trigonal Ga6Al2TeSe7 [No. 156], biaxially strained by +1% in the (10-10) plane | SevenNet-l3i5+D3(BJ) (machine-learned potential) | V/N: 25.7 Å³/atom
tetragonal Mn3Co3Pt2 [No. 99], -2.4% [110] uniaxial strain | LDA (remark: not the ground state) | magnetic moment per atom: 1.92 μ_B/atom
cubic Mg2Mn6Pt4Si [No. 227] | PBE | V/N: 17.7 Å³/atom
orthorhombic Ba4Ti3O10 [No. 64] | rigid-ion Morse (force field) (remark: doubtful) | V/N: 13.9 Å³/atom
rhombohedral K3SbTe4 [No. 161] | PET-OMAD-S+D3(BJ) (machine-learned potential) (remark: doubtful) | Voigt–Reuss–Hill shear modulus: 12.31 GPa | E_Hill: 31.79 GPa | highest Γ-point phonon frequency of the simulation cell: 191.7 1/cm | ν_VRH: 0.291 | polycrystalline longitudinal elastic wave velocity v_l: 2.958 km s⁻¹ | polycrystalline transverse sound velocity: 1.606 km s⁻¹
Li6NBr3 [Fm-3m] | PBE+D3(BJ) (remark: doubtful: it includes the strain energy of another functional's geometry) | energy relative to the I4/m phase: 35.47 meV atom⁻¹
tetragonal Al4AsSb3 [No. 121] | PBEsol | m_e*: 0.18 m_e
Bi2O2Se [I4/mmm], +0.8% biaxial strain in the (110) plane | RPBE | V/N: 20.6 Å³/atom [observed: unstrained Bi2O2Se (I4/mmm): volume = 18.49 Å³/atom (diffraction)]